DFT results

r²SCAN+rVV10 run on L10 PtCo finished: electronic density of states near the Fermi level (within about 0.4 eV) = 0.829 states/eV per atom, spin polarization around the Fermi energy = -64.22 %, highest spin moment of any atom = 2.173 μB [experiment: ordered moment = 1.7 μB (for Co, on a powder)]
HSE run on GaTi2C MAX phase (P63/mmc, hexagonal), Pt(Ti), 1 of 16 replaced finished: electronic density of states near the Fermi level (within about 0.4 eV) = 0.295 states/eV per atom
GGA-PBEsol run on AlPd5Nb (P4/mmm, tetragonal), Zn(Pd) (11-fold site), 1 of 20 replaced finished: electronic density of states near the Fermi level (within about 0.4 eV) = 0.698 states/eV per atom
optB88-vdW run on Zr2Ti2Cr3N7 (R3m), C substituting for N (site 1 of 7), 14.3% C finished: electronic density of states near the Fermi level (within about 0.4 eV) = 0.417 states/eV per atom, spin polarization around the Fermi energy = 14.16 %, total spin moment ms of the cell = 6.787 μB, highest spin moment of any atom = 2.487 μB
r²SCAN+SOC run on Zn10Cu2Zr (P-1, triclinic), Mg(Zn) (10-fold site), 1 of 20 replaced finished: electronic density of states near the Fermi level (within about 0.4 eV) = 0.276 states/eV per atom
r²SCAN run on In3Y9O2 (P-3m1, trigonal), Pb(In) (site 1 of 2), 1 of 6 replaced finished: electronic density of states near the Fermi level (within about 0.4 eV) = 0.807 states/eV per atom
optB88-vdW run on Sr3CuSn3 (P-1) finished: electronic density of states near the Fermi level (within about 0.4 eV) = 0.364 states/eV per atom
HSE run on Ir3Y5 (P63/mcm, hexagonal) finished: electronic density of states near the Fermi level (within about 0.4 eV) = 0.577 states/eV per atom